Calculated properties

## tetragonal WSi2 [No. 139]
DFT-PBEsol results
volume: 13.4 Å3/atom
experimental value: volume = 13.48 Å³/atom (diffraction)

## trigonal Co2Pd2SiGe [No. 156]
DFT-PBE results
volume: 13.6 Å3/atom

## trigonal ordered In0.5Ga0.5P [No. 156]
PW91 results
volume: 24.0 Å3/atom

## rhombohedral Zr4WC5 [No. 166], +1.2% axial strain in the [0001] direction
DFT-PBEsol results
volume: 12.2 Å3/atom

## hexagonal ordered Na0.5Li0.5S [No. 194]
DFT-r2SCAN results
volume: 19.3 Å3/atom

## rhombohedral MnZrO3 [No. 161]
rigid-ion Morse (force field) results
volume: 12.4 Å3/atom

## HfZr2TiO8 [C222], -0.8% uniaxial strain along [001]
DFT-r2SCAN results
volume: 13.5 Å3/atom

## rocksalt ZnO [No. 225], (111) plane strained biaxially by +1%
DFT (LDA) results
volume: 9.5 Å3/atom
experimental value: unstrained ZnO (P63mc): volume = 11.90 Å³/atom (298 K, diffraction)

## hexagonal InBNP [No. 187], at 1 GPa
PBEsol+D3(BJ) results
volume: 15.6 Å3/atom

## Cd3ZnS2Se2 [R3m], -1.5% biaxial strain in the (11-20) plane
DFT-PBEsol results
volume: 24.6 Å3/atom

## Mo3ReS8 [Pm], +0.8% biaxial strain in the (001) plane
PBE+D3(BJ) results
volume: 17.3 Å3/atom

## Si
GFN1-xTB (tight binding) results
volume: 22.0 Å3/atom
experimental value: volume = 20.02 Å³/atom (diffraction)